{"compound": "zirconium titanium tin silicide Zr3Ti3Sn2Si", "space_group": "P-62m", "method": "LDA", "volume [Å³/atom]": 19}
{"compound": "HfTiHg intermetallic", "space_group": "P4/nmm", "method": "HSE06", "calculated band gap [eV]": 0.0}
{"compound": "holmium cobalt boride HoCo3B2", "space_group": "P6/mmm", "system": "+1.5% axial strain in the [11-20] direction", "observed": "unstrained HoCo3B2 (P6/mmm): saturation moment per atom 1.627 μB (magnetization at 4.2 K up to 7 T)", "method": "LDA+U", "net magnetic moment [μB/atom]": 0.7}
{"compound": "Sc3Ir2Cu intermetallic", "space_group": "P4/mmm", "method": "LAK", "volume [Å³/atom]": 17}
{"compound": "Li2Al2SiGe", "space_group": "P-4m2", "method": "PET-OMAD-S (machine-learned potential)", "shear modulus (Hill average) [GPa]": 47.60, "Young's modulus (Hill average) [GPa]": 113.3, "highest zone-centre vibration of the computed cell [cm⁻¹]": 400.5, "energy of mixing from LiAlGe and LiAlSi in the F-43m structure [meV/atom]": -0.217, "Poisson's ratio (Hill average)": 0.190, "longitudinal speed of sound in a polycrystal [km/s]": 6.797}
{"compound": "RbBeCl3", "space_group": "Cmc21", "system": "+2.4% uniaxial strain along [001], other dimensions held", "method": "HISS", "calculated smallest direct gap [eV]": 7.416}
{"compound": "thallium copper sulfide TlCu3S2", "space_group": "P-3m1", "method": "PBEsol", "volume [Å³/atom]": 22}
{"compound": "magnesium zinc oxide Mg3Zn4O7", "space_group": "R3m", "system": "biaxial ε∥ = +3%, (0001) plane", "method": "r2SCAN", "strain normal to the (0001) plane [%]": -2.167}
{"compound": "tantalum tungsten molybdenum phosphide TaWMo2P4", "space_group": "Amm2", "method": "LDA", "density of states within about 0.2 eV of the Fermi level [states/eV per atom]": 0.369}
{"compound": "SrCaAu2Ga2 intermetallic", "space_group": "P-3m1", "method": "r2SCAN", "formation energy [eV/atom]": -0.7}
{"compound": "zirconium zinc silicide ZrZn2Si", "space_group": "P4/mmm", "method": "HSE06", "bulk modulus [GPa]": 115}
{"compound": "sodium tin fluoride Na2SnF6", "space_group": "P-31m", "method": "DD-RSH-CAM", "calculated smallest direct gap [eV]": 12.82}
{"compound": "SbF3", "space_group": "Ama2", "system": "under an applied pressure of 1 GPa", "method": "DD-RSH-CAM", "calculated smallest direct gap [eV]": 8.010}
{"compound": "GaAl2B2P5", "space_group": "R3m", "method": "mTASK", "hole mass (harmonic mean over directions) [m_e]": 0.366}
{"compound": "strontium ruthenium aluminum oxide Sr2RuAlO6", "space_group": "Fm-3m", "system": "under biaxial strain of +1.5% in the (001) plane, other dimensions fixed", "method": "HSE12s", "remark": "not the ground state", "lowest optical phonon at the zone centre (negative if imaginary) [cm⁻¹]": 47.25}
{"compound": "CdAl4P4Te", "space_group": "R3m", "method": "MACE-MPA-0 (machine-learned potential)", "bulk modulus [GPa]": 79}
{"compound": "CsCdTlCl6", "space_group": "P312", "method": "MS-PBEl", "calculated band gap [eV]": 2.7}
{"compound": "LaPdZn2Al intermetallic", "space_group": "Imm2", "method": "PET-OMat-S (machine-learned potential)", "formation energy [eV/atom]": -0.6}
{"compound": "NiPtAl2", "space_group": "P4/mmm", "system": "+1.6% uniaxial strain along [001], other dimensions held", "method": "HSE06", "calculated band gap [eV]": 0.0}
{"compound": "calcium iridium gallium nitride Ca2IrGaN", "space_group": "P4/mmm", "method": "PBEsol", "density of states within about 0.2 eV of the Fermi level [states/eV per atom]": 0.488}
{"compound": "ilmenite-type ZnSiO3", "system": "under an applied pressure of 5 GPa", "observed": "ZnSiO3 (C2/c) at ambient pressure: volume 11.05 Å³/atom (diffraction)", "method": "r2SCAN+D3(BJ)", "volume [Å³/atom]": 9}
{"compound": "GaAlNP", "space_group": "R3m", "method": "TPSS", "formation energy [eV/atom]": -0.4}
{"compound": "PdAgO2", "space_group": "R-3m", "method": "r2SCAN", "density of states within about 0.2 eV of the Fermi level [states/eV per atom]": 0.709, "mean Fermi velocity [10⁵ m/s]": 2.526, "Drude plasma energy (mean over directions) [eV]": 3.728, "Drude plasma energy (in the basal plane) [eV]": 4.009, "Drude plasma energy (along c) [eV]": 3.089, "resistivity times mean free path, ρλ (mean over directions) [10⁻¹⁶ Ω m²]": 11.99}
{"compound": "Ta2V2CN3", "space_group": "Pm", "method": "PBEsol", "remark": "without LO-TO splitting", "highest zone-center phonon frequency [cm-1]": 713}
{"compound": "InCl2I", "space_group": "C2/m", "method": "GW (G₀W₀@PBE)", "calculated band gap [eV]": 4.5}
{"compound": "ordered Cs1.5Rb0.5Te", "space_group": "P-4m2", "method": "PBEsol", "hole mass (harmonic mean over directions) [m_e]": 1.769, "shear modulus (Hill average) [GPa]": 4.48, "Young's modulus (Hill average) [GPa]": 11.91, "elastic constant C11 [GPa]": 17.44, "elastic constant C12 [GPa]": 9.33}
{"compound": "AgInSTe", "space_group": "I212121", "method": "HSE06", "calculated smallest direct gap [eV]": 1.158}
{"compound": "RuIrCu intermetallic", "space_group": "P4/nmm", "method": "PBEsol", "bulk modulus [GPa]": 272}
{"compound": "In4Au4BiSb3", "space_group": "P-43m", "method": "PBEsol", "formation energy [eV/atom]": -0.1}
{"compound": "vanadium hydride VH", "space_group": "Cccm", "method": "r2SCAN", "remark": "without LO-TO splitting", "highest zone-center phonon frequency [cm-1]": 1617}
{"compound": "ordered GeSe1.5S0.5", "space_group": "Fmm2", "method": "r2SCAN", "remark": "without LO-TO splitting", "highest zone-center phonon frequency [cm-1]": 358}
{"compound": "Mg2Nb2O7", "space_group": "C2/m", "method": "HISS+SOC", "mean electron effective mass [m_e]": 2.02}